P4Te3 [R-3m, #166], at p = 1.5 GPa by rVV10 → lowest optical phonon at the zone centre (negative if imaginary) 35.57 cm⁻¹
Sc3N2 [P-3m1, #164] by DFT (PBEsol) (remark: without LO-TO splitting) → highest zone-center phonon frequency 542 cm-1
Ga6Se5S [P3m1, #156] by DFT-LDA → hole mass (harmonic mean over directions) 0.203 m_e, shear modulus (Hill average) 21.18 GPa, Young's modulus (Hill average) 52.86 GPa, elastic constant C11 105.8 GPa, elastic constant C12 29.50 GPa
Mg2TiGeO6 [R3, #146] by PET-OMAD-S (machine-learned potential) → shear modulus (Hill average) 86.63 GPa, Young's modulus (Hill average) 222.3 GPa, highest zone-centre vibration of the computed cell 689.6 cm⁻¹, energy of mixing from MgTiO3 and MgGeO3 in the R-3 structure 27.58 meV/atom, Poisson's ratio (Hill average) 0.283, longitudinal speed of sound in a polycrystal 8.068 km/s
Mg4Cu3Ga [P4/mmm, #123], lattice fixed to that of Mg4Au3Ga by HSE06 hybrid DFT → calculated band gap 0.00 eV
Li2ZnIn2Se4S [Cm] by HSE12s+SOC → mean electron effective mass 0.21 m_e
Hf2SiN [P63/mmc, #194] by BEEF-vdW → density of states within about 0.2 eV of the Fermi level 0.346 states/eV per atom
Ga2Al2N3As [Cmm2, #35], lattice fixed to that of Ga2Al2N3P by HSE06 hybrid DFT → calculated band gap 0.31 eV
Ge2BiSbSe5 [Cm] by DFT (PBEsol) → lowest optical phonon at the zone centre (negative if imaginary) -45.06 cm⁻¹
GdCuO2 [P63/mmc, #194], at p = 4.5 GPa by HSE06 hybrid DFT → volume 15.5 Å³/atom
NaAlSi [P-6m2, #187] by PET-MAD-S 1.6 (machine-learned potential) → formation energy -0.06 eV/atom
Ca2SCl2 [P-3m1] by r2SCAN+D3(BJ) → volume 25.4 Å³/atom
Cu8SeO3 [F-43m] by DFT-LDA → formation energy -0.21 eV/atom
CsK3Zn2Se4 [Cm] by DFT-LDA (remark: doubtful) → hole mass (harmonic mean over directions) 1.322 m_e
Rh [P63/mmc], +2% biaxial strain in the (0001) plane by PBEsol+DMFT → largest lasting moment of a d shell in the paramagnet 0.161 μB, largest instantaneous moment of a d shell 1.337 μB, mass enhancement of the quasiparticles 1.251
ZnIn2Te4 [I-4, #82] by DFT (PBEsol) → formation energy -0.32 eV/atom
FeCo2PtN [P4/mmm] by DFT (PBEsol) → density of states within about 0.2 eV of the Fermi level 0.834 states/eV per atom, spin polarisation near the Fermi level -58.75 %, shear modulus (Hill average) 122.2 GPa, Young's modulus (Hill average) 316.9 GPa, elastic constant C11 463.2 GPa, elastic constant C12 174.8 GPa
stannite-type Cu2HgGeS4, (110) in-plane biaxial strain of +0.5% by r2SCAN+SOC → volume 20.0 Å³/atom; vs experimental value: unstrained Cu2HgGeS4 (I-42m): volume 19.84 Å³/atom (diffraction)
CaMnF6 [R-3, #148], (0001) in-plane biaxial strain of +0.5% by HISS → calculated band gap 6.85 eV
pyrite-type GeN2 [Pa-3, #205], (001) in-plane biaxial strain of +1% by r2SCAN-L → calculated smallest direct gap 2.808 eV
TaW2N3 [P4/mmm] by r2SCAN meta-GGA (remark: without LO-TO splitting) → highest zone-center phonon frequency 642 cm-1
O3-NaCoO2 [R-3m] by AM05+U → volume 9.3 Å³/atom
Na3H2F [Immm, #71] by LDA (VWN) → calculated band gap 3.31 eV
Al2S2Te [C2/m, #12] by HSE06+D3(BJ) → bulk modulus 40 GPa